Computed values

r2SCAN+rVV10 run on La4SiAsTe2 (P2/m) finished: states at the Fermi level = 0.31 per eV per atom
r²SCAN run on Cu12Mo3O36S5 (Pm) finished: electron density of states mass = 3.3 m_e, effective density of conduction states at 300 K = 1.5e+20 per cm³, distance to the next conduction band of its spin = 0.49 eV, distance to the conduction bottom of the other spin = 0.61 eV, hole mass = 3.7 m_e, hole density of states mass = 4.4 m_e
r²SCAN run on BaBiC2O6 (C2/c) finished: net magnetic moment = 0.00 μB/atom
r²SCAN run on Pt3NiV (C2/c) finished: sizes of spin moments (with spin-orbit coupling, V) = 1.05 μB, sizes of spin moments (with spin-orbit coupling, Ni) = 0.61 μB
r2SCAN+SOC run on Cr(C3H6O)2(SCN)2 (P-1) finished: magnetic anisotropy constant = 0.19 MJ/m³, magnetic anisotropy energy = 0.36 meV per magnetic atom
r²SCAN run on AmLa3O7 (Cmcm) finished: effective density of valence states at 300 K = 8.4e+19 per cm³, distance to the next valence band of its spin = 0.01 eV, distance to the valence top of the other spin = 0.53 eV
r²SCAN run on Co2V4Si5 (Ibam) finished: formation energy = -0.48 eV/atom
r²SCAN run on Sc2Zr2Ag (I4/mmm) finished: mean Bader basin volume (Sc) = 13.8 Å³, mean Bader basin volume (Zr) = 27.6 Å³, mean Bader basin volume (Ag) = 27.6 Å³
r2SCAN+rVV10 run on C14H11NO2 (P-1) finished: elastic constant (C45) = 3.1 GPa, elastic constant (C46) = 5.5 GPa, elastic constant (C56) = -1.5 GPa
r²SCAN run on Sc6PtCu5 (Cmmm) finished: absorption of a small sphere in water (400 to 700 nm) = 28 μm²/μm³, absorption of a small sphere in water (700 to 1350 nm) = 8.1 μm²/μm³
r2SCAN+SOC run on PdBaTe (P63/mmc) finished: valence spin splitting = 0.00 meV, valence spin splitting coefficient α = 0.00 eV Å, conduction spin splitting = 0.00 meV, conduction spin splitting coefficient α = 0.00 eV Å
r²SCAN run on Ga2AuSc5 (I4/mcm) finished: mean Bader basin volume (Sc) = 13.6 Å³, mean Bader basin volume (Au) = 41.7 Å³, mean Bader basin volume (Ga) = 28.7 Å³
r²SCAN run on SrN2 (strontium pernitride) (I4/mmm) finished: field gradient Vzz (Sr) = -9.88 ×10²¹ V/m², field gradient's asymmetry (Sr) = 0.00, quadrupole coupling size (Sr) = 72.9 MHz, highest NQR line (Sr) = 12.1 MHz, field gradient Vzz (N) = -0.06 ×10²¹ V/m², field gradient's asymmetry (N) = 0.00
r²SCAN run on Al2Pd4ZrLa (P-6m2) finished: shear modulus = 33.8 GPa, Young's modulus = 92.5 GPa, Poisson ratio = 0.37, density = 7.82 g/cm³, hydrostatic bulk modulus = 115 GPa, universal anisotropy index = 0.22
r2SCAN+rVV10 shifted to the HSE06 gap run on InK3Cl4 (Cmmm) finished: onset of direct absorption at 1 per μm = 4.37 eV, calculated onset above band gap = 0.08 eV, onset of direct absorption at 10 per μm = 4.53 eV, direct absorption at 589 nm = 0.00 per μm, efficiency of an ideal solar cell 0.5 μm thick by direct absorption = 0.0 %
r²SCAN run on hexagonal SnNi3 finished: volume = 12.5 Å³/atom; vs measured: volume 12.89 Å³/atom (diffraction)
r²SCAN run on AgPdSc2 (P4/mmm) finished: volume = 18.9 Å³/atom
r²SCAN run on CoTh2Si2 (C2/m) finished: volume = 21.2 Å³/atom
r2SCAN+rVV10 run on Ti3SbS8 (R-3m) finished: width of hyperbolic range = 0.05 eV, mean interband ε2 from 800 to 2500 nm = 8.5
r²SCAN run on Sc2SbSe (R-3m) finished: field gradient Vzz (Sc) = 0.07 ×10²¹ V/m², field gradient's asymmetry (Sc) = 0.00, quadrupole coupling size (Sc) = 0.353 MHz, highest NQR line (Sc) = 0.076 MHz, field gradient Vzz (Sb) = -0.50 ×10²¹ V/m², field gradient's asymmetry (Sb) = 0.00
r²SCAN run on kyawthuite (bismuth antimonate), 121Sb Mössbauer spectrum finished: isomer shift against InSb (Sb) = 7.53 mm/s, quadrupole coupling (Sb) = 3.09 mm/s, field gradient Vzz (Sb) = -7.05 ×10²¹ V/m², field gradient's asymmetry (Sb) = 0.64
r²SCAN run on GaRhNb (P-62m) finished: quadrupole coupling size (Ga) = 27.7 MHz, highest NQR line (Ga) = 14.0 MHz
r²SCAN run on In2Ag10Ba (Fmmm) finished: mean interband ε2 from 800 to 2500 nm = 57
r²SCAN run on ScHf5Si4 (P4/m) finished: net magnetic moment = 0.08 μB/atom